{"compound": "β-GaLiO2", "method": "r²SCAN", "total magnetic moment per atom [μ_B/atom]": 0.00}
{"compound": "Cs2TlAsI6", "space_group": "R-3", "method": "r²SCAN+rVV10", "computed band gap E_g [eV]": 0.93}
{"compound": "LuBO3", "space_group": "C2/m", "method": "r²SCAN", "volume per atom [A^3/atom]": 12.6, "experiment": "LuBO3 (R-3c): volume 11.31 Å³/atom (diffraction)"}
{"compound": "GaGeP", "space_group": "Pmn21", "method": "an optimally tuned hybrid (PBE-based)", "tuned short-range exact-exchange admixture [%]": 26.8, "Wannier function spread (tuning orbital) [Å²]": 2.22}
{"compound": "YHTe", "space_group": "P-6m2", "system": "temperature: 300, bands: hse06, carriers: holes, doping: 19", "method": "strained cells' levels (r²SCAN, without spin-orbit coupling)", "hole deformation potential Ξ_h [eV]": 1.8}
{"compound": "ZnLiSi", "space_group": "P63/mmc", "method": "r²SCAN", "ρ [g/cm3]": 3.64, "signed distance to the hull of all other phases (positive above) [meV atom⁻¹]": 123, "cohesive energy per atom [eV atom⁻¹]": 2.67, "DOS at the Fermi level [per eV per atom]": 0.24}
{"compound": "SnRh3", "space_group": "I4/mmm", "method": "r²SCAN", "computed band gap E_g [eV]": 0.00}
{"compound": "CdHg2Br2F4", "space_group": "P-3m1", "method": "GW (G0W0@r²SCAN)", "computed band gap E_g [eV]": 2.86}
{"compound": "LiAlSiS4", "space_group": "P222", "method": "evGW0 from r²SCAN", "minimum vertical QP gap in eigenvalue-only self-consistent GW with fixed W (evGW0) [eV]": 5.53}
{"compound": "Sr2H2IBr", "space_group": "P4mm", "method": "r²SCAN+rVV10", "pressure dependence of the mean index of refraction d⟨n⟩/dP [10⁻³ per GPa]": 23.72, "highest photoelastic stress coefficient [per TPa]": 8.11, "max. AOFM for longitudinal acoustic waves [10⁻¹⁵ s³/kg]": 37.7, "max. Brillouin FOM (n⁷p²/ρv) [10⁻⁹ m² s/kg]": 299.6}
{"compound": "Rh2Ca", "space_group": "Fd-3m", "method": "GGA-PBEsol", "square-wire resistivity ρ (w = 8 nm, T = 300 K) [μΩ·cm]": 96.5}
{"compound": "BeNa2SiSe4", "space_group": "I-42m", "method": "r²SCAN", "ΔE_f [eV atom⁻¹]": -0.94}
{"compound": "ZrMg", "space_group": "Pm-3m", "method": "r²SCAN", "total magnetic moment per atom [μ_B/atom]": 0.00}
{"compound": "Nb3Be2", "space_group": "P4/mbm", "method": "r²SCAN", "volume per atom [A^3/atom]": 14.2}
{"compound": "WCaBa2O6", "space_group": "R-3", "method": "HSE", "computed direct band gap [eV]": 4.36, "experiment": "WCaBa2O6 (I4/m): band gap 3.6 eV (powder, diffuse reflectance)"}
{"compound": "Tl4As2O7", "space_group": "P-3m1", "method": "r²SCAN", "volume per atom [A^3/atom]": 18.1}
{"compound": "GeH", "space_group": "P63mc", "method": "r²SCAN+D4", "ΔE_f [eV atom⁻¹]": 0.10}
{"compound": "GaKAs", "space_group": "P-6m2", "method": "r²SCAN", "volume per atom [A^3/atom]": 28.4}
{"compound": "KLuS2", "space_group": "R-3m", "method": "r²SCAN+rVV10", "static dielectric constant": 10.6}
{"compound": "ordered Ta0.5Nb0.5S3", "space_group": "P-1", "method": "r²SCAN+rVV10", "ρ [g/cm3]": 5.06, "signed distance to the hull of all other phases (positive above) [meV atom⁻¹]": 45, "cohesive energy per atom [eV atom⁻¹]": 5.12}
{"compound": "RuMg2Ge", "space_group": "P63/mmc", "method": "r²SCAN", "total magnetic moment per atom [μ_B/atom]": 0.00}
{"compound": "ScIn3O6", "space_group": "R3", "method": "HSE", "total magnetic moment per atom [μ_B/atom]": 0.00}
{"compound": "MnTcTa2", "space_group": "Fm-3m", "method": "r²SCAN", "computed band gap E_g [eV]": 0.00}
{"compound": "PdSeO4", "space_group": "C2/c", "method": "r²SCAN+rVV10", "computed Kane energy E_P of the lowest direct interband transition [eV]": 0.01}
{"compound": "AuRaH2", "space_group": "P4/mbm", "method": "GGA-PBEsol", "ω_ln [meV]": 11.3, "clean-limit London penetration depth [nm]": 58, "clean-limit coherence length [nm]": 182, "superconducting gap variation over the Fermi surface [%]": 54, "λ⟨ω²⟩ [meV²]": 2574}
{"compound": "SbSeBr", "space_group": "F-43m", "method": "r²SCAN+rVV10", "m_e* [mₑ]": 0.38}
{"compound": "K2PdF6", "space_group": "P-3m1", "method": "r²SCAN+rVV10", "volume per atom [A^3/atom]": 14.0, "experiment": "volume 14.68 Å³/atom (diffraction)"}
{"compound": "GeP3", "space_group": "R-3m", "method": "linear response in PBEsol", "electron-phonon coupling constant λ": 0.40}
{"compound": "LaBe2Al", "space_group": "R3m", "method": "isotropic Eliashberg theory in PBEsol", "T_c (isotropic Migdal–Eliashberg) [K]": 0.3}
{"compound": "Sr3As8P6", "space_group": "P21/c", "method": "r²SCAN+rVV10", "total magnetic moment per atom [μ_B/atom]": 0.00}
{"compound": "AgTaO3", "space_group": "R-3c", "method": "r²SCAN", "shear modulus [GPa]": 74, "Young's modulus [GPa]": 196}
{"compound": "skutterudite RhAs3", "method": "r²SCAN+rVV10", "volume per atom [A^3/atom]": 19.0, "experiment": "volume 18.86 Å³/atom (diffraction)"}